With r2SCAN+rVV10, we obtain for Hg3SeS2 in Cc an E_f of -0.21 eV atom⁻¹.
With HSE06, we obtain for ditantalum pentoxide in C2 a calculated direct gap E_g^dir of 4.31 eV. As measured, Ta2O5 (Amm2) has a band gap of 4.0 eV (powder, diffuse reflectance).
With r²SCAN, we obtain for the (01-12) surface of Ni3CuGa6 in P3m1 (no spin) a surface energy σ of 1.25 J/m².
With PBEsol, we obtain for VPt8 in I4/mmm a compression modulus of 287 GPa.
Calculations on LiAlC in P42/mmc (nonmagnetic calculation) with r²SCAN yield an average volume per atom of 9.8 Å³/atom.
With r²SCAN, we obtain for the (201) surface of RhSbSe in P213 a surface energy σ of 1.24 J/m².
With r²SCAN, we obtain for Zr2InCSb in P3m1 a density ρ of 6.50 g/cm3, an E_hull (compound itself excluded from the hull) of 177 meV per atom, a cohesive energy E_c of 5.36 eV atom⁻¹ and a DOS at the Fermi level of 0.25 per eV per atom.
Calculations on SrPtO3 in Pnma with the study of doping limits (r2SCAN, against HSE06's band edges) yield an E_F − E_V at the p-type doping limit of -1.33 eV and an n-type doping limit below the conduction band minimum of 0.04 eV.
Calculations on MgTiS2 in P63/mmc with r²SCAN yield a net magnetization of 0.00 μB/atom.
With r2SCAN+rVV10, we obtain for BaMg3CrO4(PO4)2 in P-3 a density ρ of 3.75 g/cm3, an E_hull (compound itself excluded from the hull) of 53 meV per atom and a cohesive energy E_c of 5.53 eV atom⁻¹.
Calculations on Nb7As2S14 (010) in P21 with r²SCAN yield an adsorption energy of intact NH3 (r²SCAN) of -0.40 eV.
With r2SCAN+rVV10, we obtain for LiCdGaS3 in Pnnm a shear modulus of 16 GPa and a Young's modulus E of 42 GPa.
Calculations on TiIrSi (311) in F-43m with r²SCAN yield a surface energy σ of 1.78 J/m².
Calculations on LiCu2Se2 in P-421m with r²SCAN yield an E_f of -0.56 eV atom⁻¹.
With r2SCANh, we obtain for AgVF6 in C2/m a calculated band gap E_g of 1.95 eV.
With r²SCAN, we obtain for Zn4Ta2O9 in P-3c1 a density ρ of 7.77 g/cm3, an E_hull (compound itself excluded from the hull) of 31 meV per atom and a cohesive energy E_c of 5.46 eV atom⁻¹.